{"compound": "Dy4Ni3Ir", "space_group": "Pmm2", "method": "DFT (r2SCAN)", "minimum over directions of the r2SCAN phonon-limited resistivity ρ at 300 K [μΩ-cm]": 25.67}
{"compound": "orthorhombic Cu2FeO4", "space_group": "Imma", "method": "r2SCAN+U", "volume per atom [Å3/atom]": 10.2}
{"compound": "Pd5Se2", "space_group": "C2/c", "method": "DFT (r2SCAN)", "volume per atom [Å3/atom]": 16.4}
{"compound": "hexagonal SrLa4Si3O13", "space_group": "P63", "method": "DFT (r2SCAN)", "magnetization M [Bohr magnetons per atom]": 0.00}
{"compound": "orthorhombic ErNiSn4", "space_group": "Cmmm", "method": "DFT (r2SCAN)", "volume per atom [Å3/atom]": 22.9}
{"compound": "FeB-type YCu", "space_group": "Pnma", "method": "DFT (r2SCAN)", "bulk modulus [GPa]": 72, "lab value": "YCu (Pm-3m): bulk modulus 70.5 GPa (single crystal, from single-crystal elastic constants)"}
{"compound": "trigonal FeAs2O6", "space_group": "P-31m", "method": "r2SCAN+U", "maximum magnetic moment on an individual atom [μ_B]": 3.55, "saturation magnetic polarisation Js [T]": 0.00, "energy gain of the FM state over the most stable alternative spin configuration [meV per magnetic atom]": -4}
{"compound": "Ge3Si13", "space_group": "P1", "method": "DFT (r2SCAN)", "shear modulus G [GPa]": 67, "Young modulus [GPa]": 161}
{"compound": "tetragonal Fe5Pt4", "space_group": "I4/mmm", "system": "j: 0.95, double counting: fixed, bands: r2scan, kelvin: 600", "method": "r2SCAN+DMFT at 600 K with J = 0.95 eV and a fixed double counting", "relative change in resistivity for a tenfold reduction in the assumed scattering rate [%]": 4, "paramagnetic-state power factor at 600 K from dynamical mean-field theory [μW/(cm K²)]": 0.3, "paramagnetic DMFT electronic thermal conductivity at 600 K [W/m·K]": 16.0}
{"compound": "trigonal Sm2O2(CN2)", "space_group": "P-3m1", "method": "DFT (r2SCAN)", "κL along a at 300 K (BTE, r2SCAN) [W/m·K]": 10.77, "b-axis lattice thermal conductivity at 300 K from the Boltzmann transport equation with r2SCAN [W/m·K]": 10.77, "lattice thermal conductivity κL in the c direction at 300 K from the phonon BTE with the r2SCAN functional [W/m·K]": 5.58, "mean free path above which phonons carry half of the heat at 300 K (Boltzmann transport, r²SCAN) [nm]": 29.8, "κL (avg., isotopically pure, 300 K, r2SCAN-BTE) [W/m·K]": 9.25, "four-phonon (4ph) share of scattering among the phonons responsible for heat transport at 300 K from the Peierls–Boltzmann equation in r2SCAN [%]": 15.2}
{"compound": "tetragonal Zr3Ga2", "space_group": "P4/mbm", "method": "DFT (r2SCAN)", "maximum magnetic moment on an individual atom [μ_B]": 0.57, "saturation magnetic polarisation Js [T]": 0.00, "abs(P(EF)) [%]": 0.00, "energy gain of the FM state over the most stable alternative spin configuration [meV per magnetic atom]": -37}
{"compound": "tetragonal Sc2S", "space_group": "P4/nmm", "method": "DFT (r2SCAN)", "volume per atom [Å3/atom]": 20.6}
{"compound": "monoclinic BaSc2F8", "space_group": "C2/m", "method": "DFT (r2SCAN)", "maximum directional lattice thermal conductivity at 300 K from the Boltzmann transport equation with r2SCAN [W/m·K]": 3.76}
{"compound": "tetragonal HfTiSb", "space_group": "I4/mmm", "system": "(112) surface", "method": "DFT (r2SCAN)", "surface energy per unit area [J m⁻²]": 1.44}
{"compound": "orthorhombic Fe5Ga3", "space_group": "Cmmm", "method": "r2SCAN, with independent particles", "365 nm k value of the film": 2.38, "optical constant n of the film at a wavelength of 365 nm": 2.18}
{"compound": "orthorhombic Cr2B3", "space_group": "Cmcm", "system": "(170) surface, no spin", "method": "DFT-LDA", "work function φ [eV]": 5.28}